According to a learned potential, on a structure that the potential relaxed and DFT didn't, Al2B4C (P-3) has a MLIP-relaxed volume (no DFT relaxation) of 9.46 Å3/atom, a formation energy from a machine-learning potential on its own relaxed structure without DFT relaxation of 0.145 eV atom⁻¹ and a MLP-predicted formation energy with respect to competing phases for a structure relaxed by the MLP only, without DFT of 289 meV per atom.

According to r2SCAN+rVV10, AlHTe (P3m1) has an E_f of -0.27 eV atom⁻¹.

At the r2SCAN meta-GGA level, AlCoNiO4 (I-42d) shows a bulk elastic modulus of 228 GPa.

At the r2SCAN meta-GGA level, Ca4C3 (P6/mmm) shows an atomic volume of 27.7 Å3/atom.

According to r2SCAN+U, V2O3 (Ibca) (remark: not an altermagnet, but too close in energy to one to be ranked) has a maximum spin polarization of the current over all directions of 0.00 %, a maximum altermagnetic spin splitting of 0.00 eV and an average AM spin splitting of 0.000 eV.

According to r2SCAN meta-GGA, Fe6MoTa2 (I41/amd) has a G of 111 GPa and a Young's modulus of 279 GPa.

At the r2SCAN meta-GGA level, AlHg2CuS4 (I-4) shows a bulk elastic modulus of 71 GPa.

According to r2SCAN meta-GGA, AlTaFe2 (Cm) (remark: the magnetic order is undecided) has a magnetization M of 0.00 μ_B/atom.

At the r2SCAN meta-GGA level, Be2MgH6 (P21) shows an average H2 desorption energy for complete release of 0.45 eV per molecule and a total releasable H2 content by weight of 12.50 %.

At the r2SCAN+rVV10 level, SnHgS (P21/m) shows a volumetric mass density of 7.08 g/cc, an E_compound − E_competing phases of 91 meV per atom, a cohesive energy of the solid of 2.66 eV atom⁻¹ and a density of states at the Fermi energy of 0.03 per eV per atom.

At the r2SCAN meta-GGA level, the (113) surface of Fe4CoPt2Ga (P4/mmm) shows a workfunction of 4.60 eV.

According to r2SCAN meta-GGA, SrPtSe2 (R-3) has an atomic volume of 25.2 Å3/atom.

At the r2SCAN+DMFT at 600 K with a fixed double counting, paramagnetic level, Co8GeS8 (Fm-3m) (double counting: fixed, bands: r2scan, kelvin: 600) shows a calculated paramagnetic-phase band gap from dynamical mean-field theory of 0.0 eV, a DFT+DMFT mass enhancement factor of 1.43, an electronic specific heat coefficient γ per formula unit from dynamical mean-field theory of 43.0 mJ/(mol K²), a maximum single-axis long-lived local moment of the paramagnetic phase from DMFT of 0.22 μ_B and a maximum DMFT instantaneous local moment √⟨m_z²⟩ of 1.46 μ_B.

According to HSE06 hybrid DFT, yttrium orthoniobate (I41/amd) has a calculated Eg^dir of 5.69 eV and a calculated band gap with SOC of 5.66 eV. In experiments on YNbO4 (C2/c), the optical gap is 4.3 eV (luminescence excitation spectrum). In experiments on YNbO4 (monoclinic fergusonite, C2/c), the band gap is 4.56 eV (powder, 300 K, diffuse reflectance).

At the r2SCAN meta-GGA level, MoLi2Te3 (Cm) shows an atomic volume of 24.0 Å3/atom.

At the DFT (PBEsol) level, TlCo2Sc (Pmma) (remark: the magnetic order is undecided) shows a maximum local magnetic moment of 1.39 μ_B, a μ0M of 0.39 T, an absolute DOS spin polarization at EF of 52 % and a ferromagnetic stabilization energy relative to the lowest competing magnetic order of 0.0 meV per magnetic atom.

At the r2SCAN+DMFT at 600 K with a fixed double counting, paramagnetic level, Ca3La2Fe2Nb2As2N6S (I4/mmm) (double counting: fixed, bands: r2scan, kelvin: 600) shows a calculated paramagnetic-phase band gap from dynamical mean-field theory of 0.0 eV, a maximum single-axis long-lived local moment of the paramagnetic phase from DMFT of 0.52 μ_B and a maximum DMFT instantaneous local moment √⟨m_z²⟩ of 1.87 μ_B.

According to r2SCAN meta-GGA, LiCoNi2 (Fm-3m) has an E_f of 0.11 eV atom⁻¹.

At the r2SCAN meta-GGA level, LiGdHfO4 (P4122) shows a magnetization M of 0.00 μ_B/atom.

According to r2SCAN meta-GGA, Mn4CrC2 (C2/c) has a maximum local magnetic moment of 3.01 μ_B, a μ0M of 0.18 T and an absolute DOS spin polarization at EF of 17 %.

At the r2SCAN meta-GGA level, Co2MoLiB8 (Amm2) shows an atomic volume of 8.0 Å3/atom.

According to r2SCAN meta-GGA, ZnCuSrF7 (Imma) has an E_f of -2.69 eV atom⁻¹.

According to r2SCAN meta-GGA, SnIrZr2 (P4/mmm) has a magnetization M of 0.00 μ_B/atom.

At the HSE06 hybrid DFT level, GeTcO4 (Pmn21) shows a calculated E_gap of 2.62 eV.

At the PBEsol+DMFT at 600 K with a fixed double counting, paramagnetic level, Pd9Te (P4/nmm) (double counting: fixed, bands: pbesol, kelvin: 600) shows a calculated paramagnetic-phase band gap from dynamical mean-field theory of 0.0 eV, a DFT+DMFT mass enhancement factor of 1.20, an electronic specific heat coefficient γ per formula unit from dynamical mean-field theory of 36.0 mJ/(mol K²), a maximum single-axis long-lived local moment of the paramagnetic phase from DMFT of 0.10 μ_B and a maximum DMFT instantaneous local moment √⟨m_z²⟩ of 0.75 μ_B.

At the r2SCAN meta-GGA level, SiB3N4 (R-3m) shows a volumetric mass density of 2.40 g/cc, an E_compound − E_competing phases of 150 meV per atom and a cohesive energy of the solid of 6.46 eV atom⁻¹.

According to PBEsol+DMFT at 600 K with a fixed double counting, Ti4CrMnInAl (P4/mmm) has a magnetic-ion character at the poorer band edge in DMFT, set to 0 if gapless or if a wide band determines the gap of 0.00 %.

According to r2SCAN meta-GGA, ordered Mg0.25Zn0.75S (C2) has an E_f of -1.00 eV atom⁻¹.

At the r2SCAN meta-GGA level, MnCoPb2Cs4F12 (C2) shows a volumetric mass density of 5.64 g/cc, an E_compound − E_competing phases of 33 meV per atom and a cohesive energy of the solid of 4.06 eV atom⁻¹.

According to r2SCAN+rVV10, Ga3SbAs2 (I-4m2) has a volumetric mass density of 5.45 g/cc, an E_compound − E_competing phases of 24 meV per atom and a cohesive energy of the solid of 3.34 eV atom⁻¹.

At the r2SCAN meta-GGA level, Ti2LaSrO5F (Pmc21) shows an atomic volume of 12.6 Å3/atom.

At the r2SCAN meta-GGA level, AlGa4Cu3V12N4 (R3) shows a bulk elastic modulus of 221 GPa.